When trigonal ordered Mg0.25Zn0.75O [P3m1] (-2% biaxial strain in the (0001) plane) is calculated with HSE06@PBE, the computed smallest valence-to-conduction band gap at the same k-point is 2.989 eV. Measurements on Mg0.25Zn0.75O (alloy, wurtzite, P63mc) find a band gap of 3.8 eV (film, 300 K, optical absorption).
We ran MACE-MPA-0 (machine-learned potential) on trigonal ZrMoN2 [P-3m1] (+1% uniaxial strain along [1-100]) and found that its volume is 11.4 Å³ per atom.
When FeB-type TiSi [Pnma] (-0.5% uniaxial strain along [010]) is calculated with GGA-PBEsol, the lattice constant a is 6.467 Å, the lattice constant b is 3.604 Å, the lattice parameter c is 4.967 Å, the mass density is 4.358 g/cm^3, the mean distance to the closest neighbouring atom is 2.465 Å and the minimum distance from Si to its nearest neighbors is 2.386 Å. As measured, TiSi (Pnma) has a = 6.55, b = 3.64, c = 4.99 Å (published cell of synthetic TiSi, on the paper's own axes). As measured, unstrained TiSi (Pnma) has a density of 4.21 g/cm³ (X-ray).
We ran GGA-PBEsol on rhombohedral AuCrS2 [R-3m] (remark: not the ground state) and found that its E_f is -0.19 eV atom⁻¹.
When orthorhombic NbW3S8 [Pmm2] (+2.4% biaxial strain in the (010) plane) is calculated with PBE+D3(BJ), the volume is 18.4 Å³ per atom.
We ran vdW-DF-cx on orthorhombic In3PAs2 [Pmm2] (remark: doubtful: it includes the strain energy of another functional's geometry) and found that its E_f is -0.16 eV atom⁻¹.
When NaH [Fm-3m] (+2.4% uniaxial strain along [001]) is calculated with GGA-PBEsol, the CBM effective mass is 0.46 m0.
When Ge2BC2 [I4/mmm] is calculated with RPBE, the volume is 13.0 Å³ per atom.
We ran PBE0 on tetragonal KYHf2O6 [P4/mmm] and found that its computed Eg is 5.41 eV.
We ran PBE+D3(BJ) on monoclinic In4Te2SeS [Cm] and found that its volume is 31.5 Å³ per atom.
When tetragonal La2FeScO6 [P4/mmm] is calculated with GGA-PBE (remark: doubtful), the maximum local spin moment is 2.209 μB.
We ran GGA-PBEsol on hexagonal NbAl2 [P6/mmm] and found that its θD^el is 465.4 K.
We ran PW91 on B1 yttrium monoselenide (at 3 GPa) and found that its electronic density of states near the Fermi level (within about 0.2 eV) is 0.499 states/eV per atom and its mean Fermi velocity ⟨vF⟩ is 8.441 10⁵ m/s.
We ran GLLB-SC on monoclinic GeSiN2O [Cm] (-1% biaxial strain in the (001) plane) (remark: doubtful) and found that its mh* (harmonic average over directions) is 4.298 m0.
When monoclinic K2As4S7 [C2/c] is calculated with r²SCAN, the mh* (harmonic average over directions) is 1.572 m0.
When tetragonal RbYCr2O6 [P4/mmm] (spins alternating (001) planes) is calculated with GGA-PBE, the electronic density of states near the Fermi level (within about 0.4 eV) is 0.565 states/eV per atom, the maximum local spin moment is 1.459 μB and the E − E(FM start) is 92.56 meV per Cr atom.